| Compound | Space group | Functional | Result | lab value |
|---|---|---|---|---|
| orthorhombic W2Ru2CuNi3 | Fmmm, no. 69 | r²SCAN | density 13.28 g/cm³; mean distance to the nearest neighbour 2.564 Å; lattice constant a 7.168 Å; lattice constant b 7.334 Å; lattice constant c 7.703 Å; mean distance from Ni to its 12 nearest neighbours 2.618 Å | - |
| MgTa2Se3S | Pmn21 | r²SCAN | density 7.805 g/cm³; mean distance to the nearest neighbour 2.535 Å; lattice constant a 3.479 Å; lattice constant b 5.953 Å; lattice constant c 13.46 Å; mean distance from S to its 4 nearest neighbours 2.490 Å | - |
| orthorhombic Sr2InGa3S8 | P222, no. 16 | HSE06 | density 3.673 g/cm³; mean distance to the nearest neighbour 2.426 Å; lattice constant a 6.107 Å; lattice constant b 7.457 Å; lattice constant c 7.503 Å; mean distance from In to its 4 nearest neighbours 2.448 Å | - |
| monoclinic InGa3S4 | Cm, no. 8 | r2SCAN+D3(BJ) | density 4.137 g/cm³; mean distance to the nearest neighbour 2.352 Å; lattice constant a 15.84 Å; lattice constant b 3.647 Å; lattice constant c 6.342 Å; β of the conventional cell 97.84 ° | - |
| rhombohedral NbPtCu3Ni | R3m, no. 160 | r²SCAN | density 11.73 g/cm³; mean distance to the nearest neighbour 2.508 Å; lattice constant a 4.756 Å; lattice constant c 11.65 Å; mean distance from Cu to its 6 nearest neighbours 2.378 Å; mean distance from Ni to its 6 nearest neighbours 2.378 Å | - |
| trigonal BaSb2O6 | P-31m, no. 162 | HSE06 | density 5.571 g/cm³; mean distance to the nearest neighbour 2.074 Å; lattice constant a 5.319 Å; lattice constant c 5.802 Å; mean distance from Sb to its 6 nearest neighbours 1.994 Å | a = 5.3, c = 5.75 Å (PbSb2O6 type) |
| MgHg4Se3STe | C2221 | r²SCAN | density 6.952 g/cm³; mean distance to the nearest neighbour 2.620 Å; lattice constant a 6.199 Å; lattice constant b 30.41 Å; lattice constant c 6.200 Å; mean distance from S to its 4 nearest neighbours 2.535 Å | - |
| AuClF | C2/c | rVV10 | density 6.876 g/cm³; mean distance to the nearest neighbour 2.238 Å; mean distance from F to its 2 nearest neighbours 2.133 Å; mean distance from Cl to its 2 nearest neighbours 2.447 Å | - |
| γ-Sn3N4 | - | r²SCAN | density 7.396 g/cm³; mean distance to the nearest neighbour 2.123 Å; lattice constant a 9.046 Å; mean distance from Sn to its 4 nearest neighbours 2.155 Å | density 7.42 g/cm³ (γ, spinel), a = 9.037 Å (powder, neutron diffraction) |
| monoclinic RuWPt4Al8 | C2/m, no. 12 | r²SCAN | density 9.890 g/cm³; mean distance to the nearest neighbour 2.531 Å; lattice constant a 13.94 Å; lattice constant b 4.230 Å; lattice constant c 7.403 Å; β of the conventional cell 99.78 ° | - |
| triclinic Cd4Hg2MgZnTe8 | P1, no. 1 | HSE06 | density 5.938 g/cm³; mean distance to the nearest neighbour 2.777 Å; lattice constant a 7.952 Å; lattice constant b 9.188 Å; lattice constant c 9.188 Å; mean distance from Zn to its 4 nearest neighbours 2.693 Å | - |
| Ir2Pt2Ni3 | C2/m | r²SCAN | density 17.03 g/cm³; mean distance to the nearest neighbour 2.557 Å; mean distance from Ni to its 12 nearest neighbours 2.644 Å | - |
| orthorhombic FeCu3PtPd4 | Fmm2, no. 42 | r²SCAN | density 11.70 g/cm³; mean distance to the nearest neighbour 2.569 Å; lattice constant a 3.903 Å; lattice constant b 11.56 Å; lattice constant c 10.92 Å; mean distance from Pt to its 12 nearest neighbours 2.694 Å | - |
| AgAu3GeSb3 | Pm-3m | r²SCAN | density 10.51 g/cm³; mean distance to the nearest neighbour 2.821 Å; lattice constant a 5.642 Å; mean distance from Au to its 6 nearest neighbours 2.821 Å; mean distance from Ag to its 6 nearest neighbours 2.821 Å | - |
| tetragonal Co3NiPt4 | I4/mmm, no. 139 | PBEsol | density 16.34 g/cm³; mean distance to the nearest neighbour 2.617 Å; lattice constant a 5.333 Å; lattice constant c 7.258 Å; mean distance from Co to its 12 nearest neighbours 2.634 Å; mean distance from Ni to its 12 nearest neighbours 2.634 Å | - |
| tetragonal MgPb2HgSe4 | I-42m, no. 121 | PBEsol | density 6.041 g/cm³; mean distance to the nearest neighbour 2.688 Å; lattice constant a 6.311 Å; lattice constant c 13.18 Å; mean distance from Pb to its 4 nearest neighbours 2.921 Å | - |
| monoclinic Rh10SiGe5 | Pm, no. 6 | r²SCAN | density 10.49 g/cm³; mean distance to the nearest neighbour 2.412 Å; lattice constant a 5.470 Å; lattice constant b 3.926 Å; lattice constant c 10.47 Å; β of the conventional cell 90.03 ° | - |
| orthorhombic WSiGe | Amm2, no. 38 | r²SCAN | density 10.85 g/cm³; mean distance to the nearest neighbour 2.614 Å; lattice constant a 4.276 Å; lattice constant b 3.254 Å; lattice constant c 12.52 Å; mean distance from Si to its 10 nearest neighbours 2.688 Å | - |
| Zr4Pt2Pd2Al3Ga | Imm2 | r²SCAN | density 8.993 g/cm³; mean distance to the nearest neighbour 2.699 Å; lattice constant a 4.514 Å; lattice constant b 11.70 Å; lattice constant c 7.821 Å; mean distance from Ga to its 11 nearest neighbours 2.868 Å | - |
| Ru3PtCu2Al2 | Fmmm | r²SCAN | density 10.76 g/cm³; mean distance to the nearest neighbour 2.571 Å; lattice constant a 5.952 Å; lattice constant b 8.385 Å; lattice constant c 8.399 Å; mean distance from Pt to its 12 nearest neighbours 2.704 Å | - |
| hexagonal MoGe2 | P6_222, no. 180 | r²SCAN | density 8.876 g/cm³; mean distance to the nearest neighbour 2.647 Å; lattice constant a 4.807 Å; lattice constant c 6.764 Å; mean distance from Ge to its 10 nearest neighbours 2.724 Å | MoGe2 (β, MoSi2 type, I4/mmm): density 8.91 g/cm³ (calculated from X-ray cell) |
| monoclinic SrCaAuO2Cl | P2/m, no. 10 | HSE06 | density 5.247 g/cm³; mean distance to the nearest neighbour 2.285 Å; lattice constant a 6.770 Å; lattice constant b 3.894 Å; lattice constant c 9.680 Å; β of the conventional cell 103.5 ° | - |
| orthorhombic Ta4ReMo2Ir | Pmmm, no. 47 | r²SCAN | density 16.42 g/cm³; mean distance to the nearest neighbour 2.749 Å; lattice constant a 3.221 Å; lattice constant b 4.513 Å; lattice constant c 9.001 Å; mean distance from Mo to its 8 nearest neighbours 2.770 Å | - |
| tetragonal Zr2MoGe2 | P4/mbm, no. 127 | r²SCAN | density 7.878 g/cm³; mean distance to the nearest neighbour 2.625 Å; lattice constant a 6.828 Å; lattice constant c 3.831 Å; mean distance from Zr to its 6 nearest neighbours 2.791 Å | - |
| orthorhombic AuCd2GaO4 | Aem2, no. 39 | r²SCAN | density 7.627 g/cm³; mean distance to the nearest neighbour 1.998 Å; lattice constant a 6.867 Å; lattice constant b 6.866 Å; lattice constant c 10.26 Å; mean distance from Au to its 4 nearest neighbours 2.362 Å | - |
| monoclinic Ba3PdPt2Mn3Ga3 | Cm, no. 8 | r²SCAN | density 7.121 g/cm³; mean distance to the nearest neighbour 2.744 Å; lattice constant a 7.752 Å; lattice constant b 13.42 Å; lattice constant c 6.303 Å; β of the conventional cell 114.2 ° | - |
| monoclinic TiTeSe2 | Pm, no. 6 | r2SCAN+D3(BJ) | density 5.966 g/cm³; mean distance to the nearest neighbour 2.564 Å; lattice constant a 5.483 Å; lattice constant b 3.579 Å; lattice constant c 9.566 Å; β of the conventional cell 98.67 ° | - |
| monoclinic Cd4ZnHgS4Se2 | Cm, no. 8 | PBEsol | density 5.546 g/cm³; mean distance to the nearest neighbour 2.463 Å; lattice constant a 7.167 Å; lattice constant b 12.37 Å; lattice constant c 6.769 Å; β of the conventional cell 90.10 ° | - |
| monoclinic TlInCl6 | C2, no. 5 | HSE06+D3 | density 3.867 g/cm³; mean distance to the nearest neighbour 2.539 Å; lattice constant a 6.543 Å; lattice constant b 11.33 Å; lattice constant c 6.520 Å; β of the conventional cell 109.1 ° | - |
| Nb3V5Pd | Imm2 | r²SCAN | density 7.821 g/cm³; mean distance to the nearest neighbour 2.630 Å; lattice constant a 3.174 Å; lattice constant b 9.182 Å; lattice constant c 9.323 Å; mean distance from Nb to its 8 nearest neighbours 2.734 Å | - |
| tetragonal Y2PoTe | P4/mmm, no. 123 | r²SCAN | density 6.991 g/cm³; mean distance to the nearest neighbour 3.126 Å; mean distance from Po to its 6 nearest neighbours 3.126 Å; mean distance from Te to its 6 nearest neighbours 3.126 Å | - |
| orthorhombic Ca4Ir2PdPtN4 | Fmmm, no. 69 | r²SCAN | density 7.435 g/cm³; mean distance to the nearest neighbour 2.110 Å; lattice constant a 7.428 Å; lattice constant b 7.621 Å; lattice constant c 14.24 Å; mean distance from Pt to its 2 nearest neighbours 1.897 Å | - |